DFT results

Q: What does PBEsol give for neutral antisite platinum on the phosphorus sublattice (Pt_P) in P2PtSc6Se3 (No. 2) (36-site supercell, all Δμ = 0 relative to the elemental phases)?
A: The formation enthalpy is 1.47 eV.

Task: estimate the PET-OMat-S (machine-learned potential) result for BeZnS2 (Cm).
Answer: Hill shear modulus 46.09 GPa, modulus of elasticity (Hill average) 115.8 GPa, Poisson's ratio (Hill) 0.257, isotropic aggregate VP 6.477 km/s, polycrystalline transverse sound velocity 3.707 km/s and Debye temperature ΘD from the average sound velocity 475.5 K

Q: What does HSE06 give for a neutral platinum vacancy (V_Pt) in CaGaPt (No. 187) (calculated in a cell of 36 atoms)?
A: The density of states N(E) averaged over approximately EF ± 0.4 eV is 0.466 states/eV per atom.

Task: estimate the PBEsol result for BaIr (No. 166).
Answer: a-axis length 4.363 Å, lattice constant c 25.88 Å, density ρ 7.697 g/cm³, ⟨dNN⟩ 2.885 Å and smallest interatomic separation 2.519 Å

Task: estimate the PBEsol result for copper on the aluminum site (Cu_Al) (site 1 of 2) in D022 titanium trialuminide (1-in-27 replacement).
Answer: density of states N(E) averaged over approximately EF ± 0.4 eV 0.534 states/eV per atom

Task: estimate the r²SCAN result for neutral antisite silicon on the germanium sublattice (Si_Ge) in ordered Si0.5Sn0.375Ge0.125 (No. 215) (calculated in a cell of 32 atoms).
Answer: mean outward relaxation of the nearest neighbours around the defect -0.045 Å and largest host-atom relaxation distance 0.045 Å

Task: estimate the PET-OMAD-S (machine-learned potential) result for the (11-20) facet of C2GaGeMo4 (No. 187) (4.6 Å slab).
Answer: γ_surf 2.35 J/m²

Q: What does HISS give for AuBi (No. 70) (remark: doubtful)?
A: The density of states N(E) averaged over approximately EF ± 0.2 eV is 0.361 states/eV per atom.

Task: estimate the HSE06 result for AsMoP (No. 12).
Answer: density of states N(E) averaged over approximately EF ± 0.2 eV 0.139 states/eV per atom

Q: What does optB88-vdW give for the (1 0 0) facet of SSb4Sc5 (No. 139) (8.1 Å slab)?
A: The density of states N(E) averaged over approximately EF ± 0.2 eV is 0.492 states/eV per atom.

Q: What does TM give for AuSb2F12 (P-1) (remark: doubtful: the average over energy may be far from the value at the Fermi level itself, and can even change the other way)?
A: The density of states N(E) averaged over approximately EF ± 0.4 eV is 0.183 states/eV per atom.

Q: What does HSE06 give for platinum on the silver site (Pt_Ag) in Ag2CdSe4Si (No. 121) (1-in-8 replacement)?
A: The calculated HOMO-LUMO energy gap ΔEHL is 0.000 eV.

Q: What does HSE06 give for Ag substituting for Rh in Ir4Rh (C2/m) (1 in 6)?
A: The density of states N(E) averaged over approximately EF ± 0.4 eV is 0.761 states/eV per atom.

Q: What does r2SCAN+D3(BJ) give for an ultrathin sheet of GeS5Se5Sn4 (No. 8) (2 monolayers) (remark: doubtful)?
A: The E_vac − E_CBM is 5.82 eV.

Q: What does r2SCAN+D3(BJ) give for the (0 0 1) facet of N3YZr2 (No. 139) (13.9 Å slab)?
A: The γ_surf is 2.05 J/m².

Task: estimate the r²SCAN result for beryllium on the magnesium site (Be_Mg) in orthorhombic magnesium silicon nitride (1-in-8 replacement) (remark: doubtful: the cell isn't fully relaxed).
Answer: calculated largest energy gap near the Fermi level 4.832 eV and calculated HOMO-LUMO energy gap ΔEHL 4.832 eV
When undoped MgSiN2 (wurtzite-type superstructure, orthorhombic, Pna21) is measured, the band gap is 5.6 eV (powder, X-ray absorption and emission spectroscopy).

Q: What does r²SCAN give for P substituting for As (next to 6 Hf) in MnHfAs2 (P-3m1) (25% P)?
A: The density of states N(E) averaged over approximately EF ± 0.4 eV is 0.307 states/eV per atom, the DOS spin polarization near EF is 2.44 %, the total spin magnetic moment of the cell is 8.173 μB and the largest single-site spin moment (m_max) is 4.093 μB.

Task: estimate the PBEsol result for the (1 0 0) facet of GeOSe2Sr (No. 19) (7.0 Å slab).
Answer: E_vac − E_CBM 3.25 eV

Task: estimate the r²SCAN result for a neutral strontium vacancy (V_Sr) in F6PdSr (No. 148) (calculated in a cell of 32 atoms).
Answer: total spin magnetic moment of the cell 2 μB and largest single-site spin moment (m_max) 0.264 μB

Q: What does HSE06 give for the (0 1 0) facet of Al3As3InSb (No. 8) (6.3 Å slab)?
A: The γ_surf is 0.70 J/m².

Task: estimate the r²SCAN result for tin on the aluminum site (Sn_Al) (4-fold site) in Al5Ba5In (No. 187) (1-in-15 replacement) (remark: doubtful).
Answer: lattice constant c 11.35 Å

Q: What does HSE06 give for the (10-10) facet of Al3Au2CuHf3 (No. 189) (11.6 Å slab)?
A: The density of states N(E) averaged over approximately EF ± 0.2 eV is 0.454 states/eV per atom.

Task: estimate the HISS result for Ga2PdPtTi2 (No. 187).
Answer: density of states N(E) averaged over approximately EF ± 0.4 eV 0.442 states/eV per atom

Q: What does PBEsol give for a neutral S vacancy in Na6S2O9 (I4/mmm) (34-atom cell, from the pure elements)?
A: The formation enthalpy is 14.03 eV.

Q: What does PBEsol give for silicon on the aluminum site (Si_Al) in Al2BaMg5 (No. 71) (1-in-16 replacement)?
A: The energy of substitution is -0.53 eV.

Task: estimate the r²SCAN result for magnesium on the titanium site (Mg_Ti) in Al2C4Ta5Ti (No. 156) (1-in-4 replacement).
Answer: a-axis length 3.101 Å, lattice constant c 19.07 Å, mean distance between the dopant and its 3 nearest neighbours 2.229 Å and lattice volume change on a per-atom basis 0.631 %

Task: estimate the HSE06 result for the (100) surface of Co2PtNi3Al6 (P2/m) (12.2 Å film) (remark: doubtful: it includes the strain energy of another functional's geometry).
Answer: γ_surf 1.86 J/m²

Task: estimate the MACE-MPA-0+D3(BJ) (machine-learned potential) result for the (0 1 0) facet of BaBr2HgO2Pb (No. 8) (8.2 Å slab).
Answer: γ_surf 0.52 J/m²

Q: What does MS0 give for a neutral nitrogen interstitial (N_i) in C7HfNb2Ta4 (No. 12) (28-site supercell, all Δμ = 0 relative to the elemental phases) (remark: doubtful: it includes the strain energy of another functional's geometry)?
A: The formation enthalpy is 3.62 eV.

Task: estimate the HSE03 result for an ultrathin sheet of Hf4Se8Te2Zr (No. 8) (2 monolayers).
Answer: calculated lowest direct band-gap energy E_dir 0.314 eV

Q: What does r²SCAN give for a neutral copper vacancy (V_Cu) (site 1 of 2) in Cu4Pt3 (No. 146) (calculated in a cell of 28 atoms)?
A: The density of states N(E) averaged over approximately EF ± 0.4 eV is 0.717 states/eV per atom.

Task: estimate the r²SCAN result for the (010) surface of Sc5BiSe4 (Immm) (8.3 Å film).
Answer: ⟨dNN⟩ 2.687 Å, slab thickness d between the centres of the outermost atoms 6.361 Å and smallest interatomic separation 2.540 Å